{"compound": "GeNi4Pt", "space_group": "#187", "method": "BLYP", "remark": "doubtful: it includes the strain energy of another functional's geometry", "enthalpy of formation [eV per atom]": 0.02}
{"compound": "Al4Ge4LuSr", "space_group": "#10", "system": "+2.4% biaxial strain parallel to (001)", "method": "WC", "N(E) within ~0.2 eV of E_F [states/eV per atom]": 0.245}
{"compound": "B6Mn2Ti", "space_group": "#166", "method": "DFT-PBE", "enthalpy of formation [eV per atom]": -0.50}
{"compound": "CPRbTi2", "space_group": "#99", "method": "DFT-PBEsol", "enthalpy of formation [eV per atom]": -0.43}
{"compound": "K2TeOF4", "space_group": "Cmcm", "method": "HSE06@PBE", "theoretical E_g^dir [eV]": 6.685}
{"compound": "Co4HfSi4Zr", "space_group": "#65", "system": "+3% biaxial strain parallel to (001)", "method": "DFT-PBEsol", "volume per atom [Å³ per atom]": 13.6}
{"compound": "ScPb2TaO6", "space_group": "Pmm2", "system": "+1% biaxial strain in the (001) plane", "method": "hybrid DFT (HSE06)", "theoretical bandgap energy [eV]": 3.49}
{"compound": "yellow indium(III) iodide", "system": "-1.5% biaxial strain parallel to (001)", "method": "rev-vdW-DF2", "volume per atom [Å³ per atom]": 42.2}
{"compound": "perovskite AlNTi3", "system": "uniaxial [110] strain of +3%", "method": "DFT-PBEsol", "volume per atom [Å³ per atom]": 13.7}
{"compound": "antifluorite magnesium stannide", "experiment": "shear modulus 34.2 GPa (single crystal, isotropic average of measured single-crystal elastic constants), C11 82.4 GPa, C12 20.8 GPa (sound velocities), C44 36.6 GPa (sound velocities)", "method": "DFT-PBEsol", "N(E) within ~0.2 eV of E_F [states/eV per atom]": 0.083, "Hill shear modulus [GPa]": 28.30, "isotropic Young's modulus in the Voigt–Reuss–Hill (VRH) scheme [GPa]": 69.88, "single-crystal elastic constant C11 [GPa]": 76.29, "single-crystal elastic constant C12 [GPa]": 27.69, "single-crystal elastic constant C44 [GPa]": 31.34}
{"compound": "F6NiPd2", "space_group": "#64", "method": "PBE+U", "maximum site-projected spin moment [μB]": 1.830}
{"compound": "AlB5N6", "space_group": "#156", "system": "uniaxial [1-100] strain of -2%", "method": "PBE+D3", "theoretical bandgap energy [eV]": 2.95}
{"compound": "hcp lanthanum", "system": "starting from hexagonal close packing", "method": "WC", "N(E) within ~0.2 eV of E_F [states/eV per atom]": 1.850, "Fermi velocity averaged over the Fermi surface [10⁵ m/s]": 3.552}
{"compound": "BiSbSeTe2", "system": "sheet, +3% uniaxial strain in its plane, at right angles to a shortest lattice vector", "method": "PBE0@PBE", "E_vac − E_CBM [eV]": 4.30}
{"compound": "Cu2TaZr", "space_group": "#99", "method": "DFT-PBEsol", "N(E) within ~0.4 eV of E_F [states/eV per atom]": 0.883}
{"compound": "B2NbTi", "space_group": "#123", "method": "DFT (LDA)", "volume per atom [Å³ per atom]": 11.4}